DFT results

rhombohedral ordered PtGe0.25Si0.75 (space group R3m, no. 160) | revPBE | density of states within about 0.2 eV of the Fermi level 0.222 states/eV per atom
trigonal lanthanum lutetium oxide (LaLuO3) (space group P3m1, no. 156), +1.6% (0001) biaxial strain, out-of-plane dimension fixed | PBEsol | mean distance to the nearest neighbour 2.267 Å | shortest distance from O to its first shell of neighbours 2.110 Å | longest distance from O to its first shell of neighbours 3.087 Å
monoclinic ordered Ga0.5Al0.5N (space group Cm, no. 8), ε_biax = +1% in the (010) plane | PBE | longest distance from Ga to its first shell of neighbours 1.988 Å | strain normal to the (010) plane -0.558 %
CaCdCl4, 2D slab, -3% in-plane uniaxial strain perpendicular to the shortest lattice vector | HSE06 | ionization potential 9.03 eV
monoclinic La2GaAlO6 (space group C2/m, no. 12) | MACE-MPA-0 (machine-learned potential) | energy of formation -3.15 eV per atom
tetragonal HfZr2N3 (space group I4/mmm, no. 139) | PBE | volume 12.0 Å³ per atom
trigonal Cs2SnSiO4 (space group P-3m1, no. 164) | MACE-MPA-0 (machine-learned potential) | energy of formation -1.24 eV per atom
tetragonal Cs2PbSnI6 (space group P4/mmm, no. 123) | PBE | calculated smallest direct gap 0.871 eV [measured: Cs2PbSnI6 (alloy, Pnma): band gap 1.35 eV (film, optical absorption onset)]
hexagonal TiMoN2 (space group P-6m2, no. 187), uniaxial [1-100] strain of -1.2% | PET-OMat-S (machine-learned potential) | volume 9.7 Å³ per atom
antiperovskite Sc3InN | PBE | volume 17.9 Å³ per atom [measured: volume 17.60 Å³/atom (diffraction)]
BaSrTi2O6 (space group Fm-3m) | SevenNet-0 (machine-learned potential) | volume 12.7 Å³ per atom
cubic cesium hydride (CsH) (space group Pm-3m, no. 221) | SevenNet-0 (machine-learned potential) | volume 28.5 Å³ per atom [measured: CsH (Fm-3m): volume 32.40 Å³/atom (diffraction)]
monoclinic Ba4Zn2AsPBi2 (space group Cm, no. 8), ε_biax = +1.5% in the (001) plane | PBE (remark: doubtful) | hole mass (harmonic mean over directions) 0.257 m_e
cubic InBaH3 (space group Pm-3m, no. 221), lattice parameters set to LiBaH3 values | PBEsol | lowest optical phonon at the zone centre (negative if imaginary) 91.38 cm⁻¹
monoclinic InGaS3 (space group C2/m, no. 12), ε_biax = -0.5% in the (001) plane | PET-OMAD-S (machine-learned potential) | energy relative to the unstrained cell 0.404 meV/atom | mean in-plane stress, positive in tension -0.623 GPa
tetragonal SrCaZrTiO6 (space group P4/n, no. 85), uniaxial [110] strain of -1.2% | PET-OMat-S (machine-learned potential) | volume 12.7 Å³ per atom
monoclinic AgIn4AuSn4 (space group C2, no. 5), ε_biax = +1.6% in the (010) plane | PBEsol (remark: doubtful) | density of states within about 0.2 eV of the Fermi level 0.507 states/eV per atom | energy relative to the unstrained cell 2.734 meV/atom
NaLiMg2F6 (space group Amm2), +1% biaxial strain in the (100) plane | PET-OMat-S (machine-learned potential) | volume 11.2 Å³ per atom
monoclinic CCPS (CuCrP2S6) (space group C2, no. 5) | rev-vdW-DF2 | volume 18.8 Å³ per atom [measured: CuCrP2S6 (Pc): volume 19.53 Å³/atom (diffraction)]
ZrHf3Si4 (space group Pm), -2.4% biaxial strain in the (001) plane | PBE | volume 16.9 Å³ per atom
trigonal Ge2SbAlTe5 (space group P3m1, no. 156), P3m1-type order, 30% pairs of dissimilar atoms | PET-MAD-S 1.6 (machine-learned potential) (remark: doubtful: it includes the strain energy of another functional's geometry) | energy relative to the P3m1 order with 20% unlike pairs 0.702 meV/atom
zinc-blende CdTe (space group F-43m) | PBE (remark: without LO-TO splitting) | top optical phonon 132 cm⁻¹ [measured: highest zone-centre phonon 141 cm⁻¹ (Raman scattering)]
hexagonal MoSSe (space group P-6m2, no. 187), [11-20]–[1-100] shear strain: +2.25% | GFN1-xTB (tight binding) | mean electron mass 0.81 electron masses
HfSi2C3 (space group P3m1) | LDA | hole mass (harmonic mean over directions) 0.585 m_e
rhombohedral ordered Ge1.5Si1.5N4 (space group R3, no. 146), uniaxial [0001] strain of -0.75% | PBE | volume 10.6 Å³ per atom
tetragonal Na2Mg2CS (space group P4mm, no. 99), ε_biax = -1.5% in the (001) plane | r²SCAN (remark: doubtful) | hole mass (harmonic mean over directions) 1.905 m_e
ZnGeN2 (space group R3m) | MACE-MPA-0+D3(BJ) (machine-learned potential) | energy of formation -0.16 eV per atom
ZrTiS6, sheet, +1.5% biaxial strain in its plane | PBEsol | energy relative to the unstrained cell 3.146 meV/atom | mean in-plane stress, positive in tension 1.848 N/m
rhombohedral Pb4Sn3Se7 (space group R-3m, no. 166), ε_biax = -1% in the (0001) plane | LDA | strain normal to the (0001) plane 1.111 %
In3GaTe4 (space group I422), +4.5% biaxial strain in the (001) plane | PBE | volume 34.3 Å³ per atom
rock-salt rubidium fluoride | PBE (remark: without LO-TO splitting) | top optical phonon 136 cm⁻¹ [measured: highest zone-centre phonon 156 cm⁻¹ (far-infrared reflection)]
SiWO5 (space group Pm) | PBE (remark: doubtful: it includes the strain energy of another functional's geometry) | energy of formation -2.12 eV per atom